Computed values

- TiNb, (110) film, about 14 Å thick: PBEsol density of electronic states g(E) within roughly 0.2 eV on either side of the Fermi level 1.715 states/eV per atom
- rhombohedral Bi₃Se₄ in No. 166, I substitutional on Se (I_Se) (6-fold site), 1 in 16: optB88-vdW (remark: doubtful: it includes the strain energy of another functional's geometry) ΔE_sub 0.5 eV
- tetragonal VCr₂Mn in No. 139: PBEsol density of electronic states g(E) within roughly 0.4 eV on either side of the Fermi level 0.773 states/eV per atom
- (110)-oriented tetragonal MgYPd₂ surface in No. 123, 9.5 Å film: HSE06 calculated VBM–CBM gap 0.0 eV
- tetragonal Fe₄Co₃Pd in No. 141: TM net spin moment 2.1 μ_B/atom
- rhombohedral HfS₂ in No. 166, two-dimensional (2D) nanosheet, 4 layers: r2SCAN+rVV10 calculated smallest valence-to-conduction band gap at the same k-point 2.262 eV
- chalcopyrite CdSiAs2 in I-42d, Se substituting for As, 1 in 16: HSE06 (remark: doubtful: a missing or small moment may come from starting with too little spin, or none) calculated largest eigenvalue gap in the neighborhood of the Fermi level 1.093 eV, calculated E_LUMO − E_HOMO 0.000 eV [measured: undoped CdSiAs2 (I-42d): band gap 1.55 eV]
- hexagonal Ta₄ZnC₂P in No. 187, Ga substitutional on Zn (Ga_Zn), 1 in 4: r2SCAN density of electronic states g(E) within roughly 0.4 eV on either side of the Fermi level 0.311 states/eV per atom
- (100)-oriented tetragonal RhPdAs surface in No. 129, 7.7 Å film: PBEsol density of electronic states g(E) within roughly 0.2 eV on either side of the Fermi level 0.534 states/eV per atom
- beta-MoB₂ in No. 166, Se substitutional on B (Se_B) (site 1 of 2), 1 in 16: PET-OMAD-S (machine-learned potential) ΔE_sub 3.2 eV
- AgGaS2 in Pmn21, (100) surface, 7.8 Å film: r2SCAN electron affinity (EA) 4.1 eV
- InGa2As2Sb in Cm, (010) surface, 6.3 Å film: WC electron affinity (EA) 4.5 eV
- monoclinic Zr₂FeSi₂ in No. 12, neutral missing Fe atom (v_Fe), 30-atom cell, from the pure elements: PBEsol E_f 1.8 eV
- AlSnS2 in R-3m, neutral S vacancy, 28-atom cell: PBEsol density of electronic states g(E) within roughly 0.4 eV on either side of the Fermi level 0.132 states/eV per atom
- orthorhombic MnFePt₂Ni₄ in No. 25, neutral missing Mn atom (v_Mn), 32-atom cell, from the pure elements: r2SCAN E_f 2.5 eV
- YRuO4 in P21/c: HSE06 density of electronic states g(E) within roughly 0.4 eV on either side of the Fermi level 0.231 states/eV per atom